Simulation summary

LiIrSe2 [R-3m, No. 166] was studied in MACE-MPA-0 (machine-learned potential), where its bulk modulus equals 57 GPa.

Within PBEsol, Ag2HgGeSe4 [I-42m, No. 121] is found to have a formation energy of 0.0 eV/atom.

Within PBEsol, BeGeP2 [I-42d, No. 122] is found to have a formation energy of -0.3 eV/atom.

Within PBEsol, Mg2Hg2SSe3 [P3m1, No. 156] (-3% biaxial strain in the (10-10) plane, other dimensions held) (remark: doubtful: the gap is so narrow that the bands may be crossed or inverted) is found to have a calculated smallest direct gap of 0.123 eV.

Within rVV10, Hf2WS3Te3 [P3m1] (remark: without LO-TO splitting) is found to have a highest zone-center phonon of 308 cm-1.

Within mBEEF, Zr3MoAu2 [P4/mmm, No. 123] is found to have a density of states within about 0.2 eV of the Fermi level of 0.842 states/eV per atom.

Within OFR2, T′-phase lanthanum cuprate (+2% biaxial strain in the (110) plane) is found to have a density of states within about 0.2 eV of the Fermi level of 0.116 states/eV per atom.

Within HSE12s, InAl2 [R-3m, No. 166] is found to have a calculated band gap of 0.0 eV.

Na2CdHfSe2Te2 [Fmm2] was studied in MACE-MPA-0 (machine-learned potential) (remark: without LO-TO splitting), where its highest zone-center phonon equals 211 cm-1.

Ta2Co3Cu [R-3m, No. 166] was studied in SevenNet-l3i5 (machine-learned potential), where its volume equals 13 Å³/atom.

Within r²SCAN+D3(BJ), RaP2O6 [P-31m, No. 162] is found to have a formation energy of -2.5 eV/atom.

Measurements on NbN (Fm-3m) find a plasma energy of 8.89 eV (film, Drude-Lorentz fit to a published dielectric function). Within LDA, WC-type niobium nitride [P-6m2, No. 187] (-3% biaxial strain in the (10-10) plane, other dimensions held) is found to have a density of states within about 0.2 eV of the Fermi level of 0.131 states/eV per atom, a Drude plasma energy (mean over directions) of 2.282 eV, a resistivity times mean free path, ρλ (mean over directions) of 39.21 10⁻¹⁶ Ω m², an energy relative to the unstrained cell of 58.15 meV/atom and a mean in-plane stress, positive in tension of -30.90 GPa.

PtNi2Ge4 [R-3m, No. 166] was studied in MACE-MPA-0 (machine-learned potential), where its elastic constant C44 equals 54.50 GPa, its Poisson's ratio (Hill average) equals 0.349, its longitudinal speed of sound in a polycrystal equals 4.435 km/s, its transverse speed of sound in a polycrystal equals 2.137 km/s and its elastic Debye temperature equals 285.3 K.

Within MACE-MPA-0 (machine-learned potential), Ge3Pb3C2 [R3m] is found to have an elastic constant C44 of 6.14 GPa and a Poisson's ratio (Hill average) of 0.365.

Ti2VBi [P4/mmm, No. 123] was studied in MS-B86bl, where its density of states within about 0.2 eV of the Fermi level equals 0.915 states/eV per atom and its mean Fermi velocity equals 2.844 10⁵ m/s.

When unstrained AlP (F-43m) is measured, the smallest direct gap is 3.6 eV (298 K). zinc-blende aluminum phosphide [F-43m, No. 216] (+2% uniaxial strain along [110], other dimensions held) was studied in PBEsol, where its calculated smallest direct gap equals 2.863 eV.

Nb2CrMo3 [R-3m, No. 166] was studied in PBEsol, where its longitudinal speed of sound in a polycrystal equals 5.692 km/s, its transverse speed of sound in a polycrystal equals 2.199 km/s and its elastic Debye temperature equals 295.0 K.

Within TM, AlPS2Se2 [C2, No. 5] is found to have a volume of 24 Å³/atom.

Within r2SCAN, Ga3In2S2 [R-3m, No. 166] is found to have a density of states within about 0.2 eV of the Fermi level of 0.302 states/eV per atom.

Within rVV10, Sb4Se2S [R-3m, No. 166] (at 1.5 GPa) (remark: without LO-TO splitting) is found to have a highest zone-center phonon of 206 cm-1.

Bi2VSbO8 [I-4, No. 82] was studied in PBEsol, where its lowest optical phonon at the zone centre (negative if imaginary) equals 63.19 cm⁻¹, its mean electronic relative permittivity equals 6.657, its long-wavelength refractive index (mean over directions) equals 2.580 and its birefringence (extraordinary less ordinary index) equals -0.099.

Within PBEsol, BAl4As4Sb [I-4m2, No. 119] (remark: without LO-TO splitting) is found to have a highest zone-center phonon of 552 cm-1.

Within BEEF-vdW, Mg2AgAlSe4 [I-42m, No. 121] (+2.4% biaxial strain in the (001) plane, other dimensions held) is found to have a calculated band gap of 1.6 eV.

Within rVV10+SOC, Sr2CuZn [R3m] (on the lattice of Ba2CuZn) is found to have a density of states within about 0.2 eV of the Fermi level of 0.683 states/eV per atom.